{"compound": "GdPdTl", "space_group": "P-62m", "system": "(10-10) surface, 20.0 Å film", "method": "PBEsol", "average distance from each atom to its closest neighbor [Å]": 2.863, "separation of the film's two opposite outermost atomic planes [Å]": 18.18, "min. internuclear distance [Å]": 2.792}
{"compound": "BaAgF5", "space_group": "P-1", "method": "HSE06", "calculated lowest direct bandgap [eV]": 3.657}
{"compound": "Pt5Zn", "space_group": "P4/mmm", "method": "vdW-DF-cx", "calculated E_gap [eV]": 0.00}
{"compound": "Hf4MnFe3", "space_group": "P4/mmm", "system": "(110) facet, 8.8 Å film", "method": "r2SCAN", "remark": "doubtful", "γ_surf [J m⁻²]": 2.00}
{"compound": "ilmenite-type CuVO3", "space_group": "R-3", "system": "iridium substitutional on vanadium, 1 in 8", "method": "PBEsol", "ΔE_sub [eV]": 6.11}
{"compound": "HfTiPd4O12", "space_group": "C2/m", "method": "SCAN", "remark": "doubtful: it includes the strain energy of another functional's geometry", "ΔE_mix vs. P-31m TiPd2O6 and P-31m HfPd2O6 [meV/atom]": 7.383}
{"compound": "Ti3SiC", "system": "(001) slab, about 12 Å thick (on the ordered crystal's own axes), with Ta for the outermost Ti", "method": "HSE06", "DOS near EF (about ±0.2 eV) [states/eV per atom]": 0.398}
{"compound": "CrGe", "system": "(10-10) film, about 12 Å thick", "method": "r2SCAN", "DOS near EF (about ±0.2 eV) [states/eV per atom]": 0.843}
{"compound": "Y4Mg6SiGe3", "space_group": "P1", "method": "SevenNet-l3i5 (machine-learned potential)", "ΔHf [eV/atom]": -0.49}
{"compound": "Sc4Hf3ZrIr4Co4", "space_group": "P-43m", "method": "PET-OMat-S (machine-learned potential)", "isotropic shear modulus μ (Hill approximation) [GPa]": 67.26, "Hill-averaged Young's modulus [GPa]": 176.0, "highest zone-center phonon frequency of the computed cell [cm^-1]": 282.2, "ΔE_mix vs. F-43m ScHfIrCo and F-43m ScZrIrCo [meV/atom]": 0.287, "Poisson's ratio νH in the Hill approximation": 0.308, "aggregate compressional wave velocity VP [km s⁻¹]": 4.637}
{"compound": "Zn3V2O8", "space_group": "Cmce", "system": "Ag substituting for V, 1 in 4", "method": "HSE06", "ΔE_sub [eV]": 13.43}
{"compound": "AlSb", "space_group": "Cm", "method": "TM", "remark": "doubtful: it includes the strain energy of another functional's geometry", "ΔHf [eV/atom]": 0.16, "experimental value": "AlSb (F-43m): formation enthalpy = -50.4 kJ/mol (298 K, tabulated standard enthalpy)"}
{"compound": "MgNiSi", "space_group": "P4/nmm", "system": "(100) facet, 7.7 Å film", "method": "r2SCAN", "γ_surf [J m⁻²]": 1.30}
{"compound": "UCuSb2", "space_group": "P4/nmm", "method": "HSE06", "DOS near EF (about ±0.2 eV) [states/eV per atom]": 0.369, "spin polarization near the Fermi level [%]": 51.52, "largest atomic spin magnetic moment [Bohr magnetons]": 2.216}
{"compound": "LaFeRuGe2", "space_group": "I-4m2", "system": "neutral carbon interstitial defect, 25-atom cell, from the pure elements", "method": "PET-OMat-S (machine-learned potential)", "defect formation enthalpy ΔHf [eV]": 1.46}
{"compound": "Sc3Zn4Si2", "space_group": "P31m", "system": "gallium substitutional on silicon, 1 in 6", "method": "optB88-vdW", "DOS near EF (about ±0.4 eV) [states/eV per atom]": 0.345}